Computed values

In experiments on FeV (Pm-3m), the bulk modulus is 176 GPa (ultrasonic pulse-echo). We ran DFT-r2SCAN on CsCl-type FeV and found that its K$_{0}$ is 108 GPa. We ran DFT-r2SCAN on N$_{3}$PTi [C2/c, #15] (no spin) and found that its K$_{0}$ is 215 GPa. When ScSn2 [I41/amd] is calculated with DFT-r2SCAN, the K$_{0}$ is 69 GPa. When high-BaO$_{5}$Si$_{2}$ is calculated with DFT-r2SCAN, the K$_{0}$ is 56 GPa.